First-principles data

YRu2P2 (I4/mmm) by LDA (VWN) → calculated energy band gap 0.0 eV
tetragonal InGaN$_2$ (P$\bar{4}$m2), -2.4% [001] uniaxial strain by PBE → calculated energy band gap 0.4 eV; vs observed: In0.5Ga0.5N (alloy, wurtzite, P63mc): band gap 1.75 eV (film, 295 K, optical absorption)
B1 lithium chloride, (001)-plane biaxial strain: +2.4% by GW (G0W0@LDA) → calculated energy band gap 9.0 eV; vs observed: unstrained LiCl (rock salt, Fm-3m): band gap 9.4 eV (mostly low-temperature values)
magnesium monoxide (MgO), +4.5% shear deformation between [110] and [001] by GW (G0W0@PBE) → calculated energy band gap 7.0 eV; vs observed: unstrained MgO (Fm-3m): band gap 7.8 eV
BeTe (F-43m) by PBE0@PBE → calculated energy band gap 3.2 eV; vs observed: band gap 2.8 eV (indirect)
cubic MoNiAl$_2$ (Fm$\bar{3}$m) by LDA → calculated energy band gap 0.0 eV
trigonal ScGaN$_2$ (P3m1), (0001)-plane biaxial strain: +3% by HSE06 → calculated energy band gap 2.7 eV
trigonal GaAl$_2$P$_3$ (P3m1) by r2SCAN+D3(BJ) → calculated energy band gap 1.8 eV
tetragonal TiGe$_3$ (I4/mmm) by PBEsol → calculated energy band gap 0.0 eV
tetragonal SnSi$_5$ (I$\bar{4}$m2) by GW (G0W0@PBE) → calculated energy band gap 0.8 eV
YRu3B2 (P6/mmm) by PBEsol → calculated energy band gap 0.0 eV; vs observed: band gap 0 eV (a metal, no gap)
delta-Al3Ni2 (P-3m1), +3% uniaxial strain along [0001], other dimensions held by LDA (VWN) → calculated energy band gap 0.0 eV
hexagonal GeSiC$_2$ (P$\bar{6}$m2) by HSE06 → calculated energy band gap 2.1 eV
rhombohedral ZnCS$_3$ (R$\bar{3}$c) by PBE+D4 → calculated energy band gap 0.5 eV
2H-stannic sulfide (P$\bar{3}$m1), at a pressure of 4.5 GPa by PBE+D3(BJ) → calculated energy band gap 0.8 eV; vs observed: SnS2 (P-3m1): band gap 2.22 eV (single crystal, n-type, grown by chlorine vapor transport)
rock-salt NaCl (Fm-3m) by HSE06@PBE → calculated energy band gap 6.5 eV; vs observed: band gap 8.6 eV (298 K)
rock-salt CaS (Fm-3m), -1.6% biaxial strain in the (111) plane by LDA (VWN) → calculated energy band gap 2.0 eV; vs observed: unstrained CaS (Fm-3m): band gap 4.41 eV
GaBAs2 (P-4m2), -3.6% uniaxial strain along [110] by WC → calculated energy band gap 0.0 eV
tetragonal ScInN$_2$ (P4/nmm), SL with (m, n) = (2, 2) by HSE03 → calculated energy band gap 1.3 eV
spinel ZnIn2O4 (Fd-3m) by HSE06@PBE → calculated energy band gap 2.9 eV
tetragonal KLiTe (P4/nmm) by HSE06 → calculated energy band gap 3.0 eV
indium monoantimonide (InSb) by PBEsol0 → calculated energy band gap 0.7 eV; vs observed: band gap 0.18 eV (sphalerite, at Γ)
trigonal ScAlP$_2$ (P3m1) by HSE06 → calculated energy band gap 2.5 eV
zinc-blende aluminum monophosphide, uniaxial strain ∥ [111]: +2%, transverse dimensions constant by B3LYP → calculated energy band gap 2.9 eV; vs observed: unstrained AlP (F-43m): band gap 2.45 eV (300 K, indirect absorption edge)